Computed values

In experiments on ZnCu2GeS4 (I-4), the band gap is 2.07 eV (300 K, optical transmission).
Q: What does HSE06 give for kesterite ZnCu2GeS4?
A: The theoretical energy band gap is 1.91 eV.